Calculated properties

[N12] monoclinic Y2Sc3GaN6 [#12]: computed widest gap near the Fermi level = 0.233 eV, computed gap between filled and empty levels = 0.233 eV
[DD-PBE0] 8H-SiC: computed widest gap near the Fermi level = 2.679 eV, computed gap between filled and empty levels = 2.679 eV; vs experimental value: band gap 2.86 eV (8H, indirect, exciton gap)
[CAM-B3LYP] monoclinic Y6ScInN8 [#10]: computed widest gap near the Fermi level = 4.335 eV, computed gap between filled and empty levels = 4.335 eV
[HSE] ZrTe, Se at the Te position in a sheet, substituted fraction x = 1/18 (remark: doubtful): computed widest gap near the Fermi level = 0.281 eV, computed gap between filled and empty levels = 0.281 eV
[vdW-DF2] monoclinic Pb4SnSTe4 [#8] (remark: doubtful: this method may have relaxed the cell to another structure than the given one): computed widest gap near the Fermi level = 0.941 eV, computed gap between filled and empty levels = 0.941 eV
[HSE] Cd5ZnO6 [C2/m]: computed widest gap near the Fermi level = 1.048 eV, computed gap between filled and empty levels = 1.048 eV; vs experimental value: Cd5ZnO6 (alloy, Fm-3m): optical gap 2.88 eV (film, optical absorption)
[HSE] cubic Ca4Te3Se [#221], neutral Te-on-Se antisite, 32 atoms/cell: computed widest gap near the Fermi level = 2.379 eV, computed gap between filled and empty levels = 2.379 eV
[HSE] triclinic CuInBrI3 [#1], Cd at the In position, substituted fraction x = 1/5: computed widest gap near the Fermi level = 2.458 eV, computed gap between filled and empty levels = 0.000 eV
[r²SCAN+rVV10] AgCuAl2S4 [I-42m], Pb substituting for Al, 1 in 8: computed widest gap near the Fermi level = 1.036 eV, computed gap between filled and empty levels = 0.000 eV
[DSH] tetragonal Ba3SiO5 [#140]: computed widest gap near the Fermi level = 6.555 eV, computed gap between filled and empty levels = 6.555 eV
[GGA-PBEsol] baddeleyite-type TiO2 [P21/c], As substituting for Ti, 12.5% As: computed widest gap near the Fermi level = 1.440 eV, computed gap between filled and empty levels = 0.000 eV; vs experimental value: undoped TiO2 (anatase, I41/amd): band gap 3.2 eV (bulk)
[GGA-PBEsol] orthorhombic RbKAlF5 [#47], Tl at the K position, substituted fraction x = 1/4: computed widest gap near the Fermi level = 5.584 eV, computed gap between filled and empty levels = 5.584 eV
[r²SCAN] triclinic Cd4Hg2S3Te3 [#1], neutral Cd vacancy (site 1 of 4), 24 atoms/cell: computed widest gap near the Fermi level = 0.327 eV, computed gap between filled and empty levels = 0.000 eV
[TM] K3MoO3F3 [R3], Ta substituting for Mo, 25% Ta: computed widest gap near the Fermi level = 3.472 eV, computed gap between filled and empty levels = 0.556 eV
[DD-PBE0] orthorhombic ZnVO3 [#63], Cl at the O position (4-fold site), substituted fraction x = 1/18 (remark: doubtful): computed widest gap near the Fermi level = 1.435 eV
[HSE] ScAuO3 [Cmmm]: computed widest gap near the Fermi level = 2.352 eV, computed gap between filled and empty levels = 2.352 eV
[HSE] β′-MoO3 [P21/c], Sn substituting for Mo (site 1 of 2), 1 in 8: computed widest gap near the Fermi level = 2.006 eV, computed gap between filled and empty levels = 0.000 eV; vs experimental value: undoped MoO3 (α, orthorhombic): band gap 3.0 eV (bulk, approximate value)
[HSE] Ni5O8 [C2/m], neutral Ni vacancy (site 1 of 3), 26-atom cell (remark: not the ground state): computed widest gap near the Fermi level = 0.966 eV, computed gap between filled and empty levels = 0.966 eV, net spin moment of the cell = 8 μB, largest spin moment on one atom = 1.588 μB
[GGA-PBEsol] tetragonal AgPbSeF [#129]: computed widest gap near the Fermi level = 1.173 eV, computed gap between filled and empty levels = 1.173 eV
[GGA-PBEsol] monoclinic Sr3Ga2As4 [#15], neutral As vacancy (site 2 of 2), 36 atoms/cell (remark: doubtful: the moment doesn't fit the electron count, so bands are partly filled on this k-mesh): computed widest gap near the Fermi level = 0.320 eV, computed gap between filled and empty levels = 0.000 eV
[TPSS] γ-Na2MoO4, neutral Mo vacancy, 28 atoms/cell: computed widest gap near the Fermi level = 3.279 eV, computed gap between filled and empty levels = 3.279 eV; vs experimental value: undoped Na2MoO4 (Fd-3m): optical gap 4.57 eV (absorption edge from [F(R)hv]^2 plot, UV-Vis diffuse reflectance)
[TASK] LiFeO3 [R-3]: computed widest gap near the Fermi level = 1.650 eV, computed gap between filled and empty levels = 1.650 eV
[HISS] monoclinic AgCoF4 [#10], Rh at the Co position, substituted fraction x = 1/4 (remark: doubtful): computed widest gap near the Fermi level = 2.254 eV
[HSE] scheelite-type YVO4, Au at the vanadium position, substituted fraction x = 1/4 (remark: doubtful): computed widest gap near the Fermi level = 1.291 eV; vs experimental value: undoped YVO4 (I41/amd): band gap 3.8 eV
[TPSSh] InGaAlP3 [Cc]: computed widest gap near the Fermi level = 2.183 eV, computed gap between filled and empty levels = 2.183 eV
[HSE12s] monoclinic ScGaO3 [#15], H at the O position (next to 1 Ga and 2 Sc), substituted fraction x = 1/24: computed widest gap near the Fermi level = 4.253 eV, computed gap between filled and empty levels = 1.270 eV, net spin moment of the cell = 1 μB, largest spin moment on one atom = 0.114 μB
[optB86b-vdW] orthorhombic CaSc2SiN4 [#63]: computed widest gap near the Fermi level = 1.075 eV, computed gap between filled and empty levels = 1.075 eV
[GW (G0W0@r²SCAN)] monoclinic CaAl2SiO6 [#9]: computed widest gap near the Fermi level = 7.521 eV, computed gap between filled and empty levels = 7.521 eV
[RS-DDH] monoclinic MgB2F8 [#12], neutral F vacancy (site 1 of 3), 33 atoms/cell (remark: doubtful): computed widest gap near the Fermi level = 6.926 eV
[r²SCAN] orthorhombic In3AlP2Sb2 [#35], neutral Sb-on-Al antisite, 32 atoms/cell: computed widest gap near the Fermi level = 0.353 eV, computed gap between filled and empty levels = 0.353 eV
[HSE] orthorhombic Ag3AsS4 [#31], Cr at the Ag position (site 2 of 2), substituted fraction x = 1/12 (remark: doubtful): computed widest gap near the Fermi level = 0.371 eV
[HSE] monoclinic AgBiW2O8 [#12], neutral W self-interstitial, 24 atoms/cell: computed widest gap near the Fermi level = 0.931 eV, computed gap between filled and empty levels = 0.162 eV